At the SevenNet-0 (machine-learned potential) level, Pb2SnTiO6 in P4/mmm (remark: without LO-TO splitting) shows a highest Γ-point phonon frequency of 715 cm^-1. According to PBE+D3(BJ), AlAsO4 in P3221 (remark: without LO-TO splitting) has a highest Γ-point phonon frequency of 944 cm^-1. At the MACE-MPA-0 (machine-learned potential) level, antiperovskite Ca3OPb (+1% [110] uniaxial strain) (remark: without LO-TO splitting) shows a highest Γ-point phonon frequency of 254 cm^-1. At the MACE-MPA-0+D3(BJ) (machine-learned potential) level, InLuO3 in R32, rhombohedral (remark: without LO-TO splitting) shows a highest Γ-point phonon frequency of 592 cm^-1. At the SevenNet-l3i5 (machine-learned potential) level, AlMg4Sr in P-6m2, hexagonal (remark: without LO-TO splitting) shows a highest Γ-point phonon frequency of 317 cm^-1. At the MACE-MPA-0 (machine-learned potential) level, Al2LaO6Ti in I-42m, tetragonal (remark: without LO-TO splitting) shows a highest Γ-point phonon frequency of 766 cm^-1. In the lab, InSe (P63/mmc) at ambient pressure shows a highest zone-centre phonon of 227 cm⁻¹ (micro-Raman at room temperature). According to PBE+D3(BJ), beta-indium monoselenide in P63/mmc, hexagonal (1.5 GPa) (remark: without LO-TO splitting) has a highest Γ-point phonon frequency of 233 cm^-1. At the SevenNet-0 (machine-learned potential) level, FePdZn2 in P4/mmm, tetragonal (remark: doubtful: it relaxed to a cell whose proportions differ from the given one's by over 8%; without LO-TO splitting) shows a highest Γ-point phonon frequency of 227 cm^-1. Experimentally, unstrained ZrO2 (monoclinic, P21/c) has a highest zone-centre phonon of 753 cm⁻¹ (powder, Raman spectroscopy). According to GGA-PBE, rutile-type zirconium dioxide ((100) in-plane biaxial strain of +2.4%) (remark: without LO-TO splitting) has a highest Γ-point phonon frequency of 733 cm^-1. At the PBE+D3(BJ) level, wurtzite CdSe in P63mc (remark: without LO-TO splitting) shows a highest Γ-point phonon frequency of 186 cm^-1. At the SevenNet-l3i5 (machine-learned potential) level, CdO6Si2Zn in R3, rhombohedral (remark: without LO-TO splitting) shows a highest Γ-point phonon frequency of 746 cm^-1. According to PBE+D3(BJ), LiAlS2 (lithium aluminum disulfide) in R3m, rhombohedral (remark: without LO-TO splitting) has a highest Γ-point phonon frequency of 571 cm^-1. According to r²SCAN, ZnCo2Ge in Fm-3m (remark: without LO-TO splitting) has a highest Γ-point phonon frequency of 249 cm^-1. At the GGA-PBEsol level, Ag2BrCl in P3m1, trigonal (remark: without LO-TO splitting) shows a highest Γ-point phonon frequency of 190 cm^-1. At the GGA-PBE level, AsCa2Li2P in Pmm2, orthorhombic (remark: without LO-TO splitting) shows a highest Γ-point phonon frequency of 463 cm^-1. According to GGA-PBEsol, Co2PdRuSi8 in Pmmm, orthorhombic (remark: without LO-TO splitting) has a highest Γ-point phonon frequency of 395 cm^-1. At the PET-OMat-S (machine-learned potential) level, Y2Ga3AlN6 in P3m1 (remark: without LO-TO splitting) shows a highest Γ-point phonon frequency of 641 cm^-1. According to MACE-MPA-0 (machine-learned potential), CuGaO6Si2 in C2/c, monoclinic (remark: without LO-TO splitting) has a highest Γ-point phonon frequency of 1086 cm^-1. According to SevenNet-0 (machine-learned potential), CaF2-type cobalt disilicide ((001) biaxial strain, ε_∥ = -3%, ε_⊥ = 0) (remark: without LO-TO splitting) has a highest Γ-point phonon frequency of 413 cm^-1. At the GGA-PBE level, As2Ga4PSb in Pmm2, orthorhombic (remark: without LO-TO splitting) shows a highest Γ-point phonon frequency of 334 cm^-1. Measurements on C (diamond, Fd-3m) at ambient pressure find a highest zone-centre phonon of 1332 cm⁻¹ (single crystal, Raman). At the GGA-PBEsol level, diamond (carbon) (2 GPa) (remark: without LO-TO splitting) shows a highest Γ-point phonon frequency of 1310 cm^-1. According to PET-OMat-S (machine-learned potential), Ba2SbI in P3m1 (remark: without LO-TO splitting) has a highest Γ-point phonon frequency of 108 cm^-1. As measured, unstrained TiO2 (anatase, I41/amd) has a highest zone-centre phonon of 639 cm⁻¹ (powder, Raman). According to rigid-ion Morse (force field), anatase titania in I41/amd, tetragonal (+2% [001] uniaxial strain) (remark: without LO-TO splitting) has a highest Γ-point phonon frequency of 779 cm^-1. At the GGA-PBEsol level, B2 GaNi ((110) in-plane biaxial strain of -3%) (remark: without LO-TO splitting) shows a highest Γ-point phonon frequency of 270 cm^-1.